{"compound": "dimolybdenum nitride", "space_group": "R-3m", "experiment": "Mo2N (I41/amd): volume 11.76 Å³/atom (diffraction)", "method": "PET-OMat-S (machine-learned potential)", "cell volume per atom [Å³/atom]": 12}
{"compound": "In2GaP3", "space_group": "P3m1", "system": "Pb_Ga (site 1 of 2), 1-in-6 replacement", "method": "DFT-HSE06", "calculated largest Eg near the Fermi energy [eV]": 0.555, "calculated energy gap between occupied and unoccupied states [eV]": 0.000}
{"compound": "ordered Hg0.25Mg0.75S0.5Te0.5", "space_group": "P1", "method": "DFT-PBEsol", "lattice parameter a [Å]": 4.298, "lattice constant b [Å]": 7.374, "c-axis lattice parameter [Å]": 7.485, "crystal density [g cm⁻³]": 4.402, "average nearest-neighbour interatomic distance [Å]": 2.554, "mean nearest-neighbour (NN) distance of magnesium for a coordination number of 4 [Å]": 2.615}
{"compound": "MoSSe", "space_group": "P-3m1", "system": "two-dimensional crystal, 2 monolayers", "method": "PBE+D3(BJ)", "IP [eV]": 5.8}
{"compound": "zirconium diphosphide(010) slab", "space_group": "Pnma", "system": "d_slab = 5.2 Å", "method": "DFT (LDA)", "mean density of states in a window of roughly ±0.2 eV centred on EF [states/eV per atom]": 0.253}
{"compound": "Bi2Te2Se", "space_group": "R-3m", "system": "two-dimensional crystal, 2 monolayers", "method": "PBE+D3(BJ)", "CBM depth below vacuum [eV]": 4.6}
{"compound": "ordered AlP0.5As0.5(11-20) slab", "space_group": "R3m", "system": "d_slab = 5.9 Å", "method": "DFT-r2SCAN", "remark": "doubtful: it includes the strain energy of another functional's geometry", "specific surface energy [J/m²]": 1.0}
{"compound": "ordered Ta5Ge1.5Si1.5", "space_group": "Fmm2", "system": "neutral V_Ta (next to 2 Ge, 3 Si and 6 Ta), 32-atom supercell, referenced to the pure elements", "method": "DFT-PBE", "ΔEf [eV]": 2.6}
{"compound": "ZrMo2S6", "space_group": "Cm", "method": "PBE+D3(BJ)", "lattice parameter a [Å]": 5.709, "lattice constant b [Å]": 9.887, "c-axis lattice parameter [Å]": 6.126, "crystal density [g cm⁻³]": 4.804, "average nearest-neighbour interatomic distance [Å]": 2.421, "β angle of the conventional unit cell [°]": 108.1}
{"compound": "CrBr3", "space_group": "R-3", "system": "sheet, 2 layers", "method": "DFT (LDA)", "CBM depth below vacuum [eV]": 4.6}
{"compound": "Sc5Ta5Ge6", "space_group": "Pm", "system": "neutral Ta vacancy (site 1 of 4), 32-atom cell, from the pure elements", "method": "PET-OMAD-S (machine-learned potential)", "ΔEf [eV]": 1.8}
{"compound": "NaAg4Br5(100) slab", "space_group": "C2/m", "system": "d_slab = 17.9 Å", "method": "DFT-PBE", "CBM depth below vacuum [eV]": 5.3}
{"compound": "RuIr5(100) slab", "space_group": "C2/m", "system": "d_slab = 4.4 Å", "method": "DFT-r2SCAN", "mean density of states in a window of roughly ±0.2 eV centred on EF [states/eV per atom]": 1.274}
{"compound": "rutile tungsten dioxide(100) slab", "space_group": "P4_2/mnm", "system": "d_slab = 5.0 Å", "method": "DFT-PBEsol", "specific surface energy [J/m²]": 2.1}
{"compound": "HfZrTaVTe8", "space_group": "P2/m", "method": "LAK", "remark": "doubtful: it includes the strain energy of another functional's geometry", "mixing energy relative to HfZrTa2Te8 and HfZrV2Te8 in the P2/m structure [meV atom⁻¹]": -24.24}
{"compound": "IrRh5", "system": "(100) thin film, ~13 Å thick ({111} of the parent cubic lattice)", "method": "DFT (LDA)", "mean density of states in a window of roughly ±0.2 eV centred on EF [states/eV per atom]": 1.425}